DFT results

Experimentally, Mg0.25Zn0.75Te (alloy, F-43m) has a band gap of 2.4 eV (UV-vis-NIR transmittance). ordered Mg0.25Zn0.75Te in Pmm2 was studied in PBE, where its calculated largest E_g near the Fermi energy equals 1.312 eV and its calculated energy of the lowest unoccupied state relative to the highest occupied state equals 1.312 eV.

The (001) surface of SrHfO3 in Pnma (8.6 Å film) was studied in PBEsol, where its ionization potential equals 5.8 eV.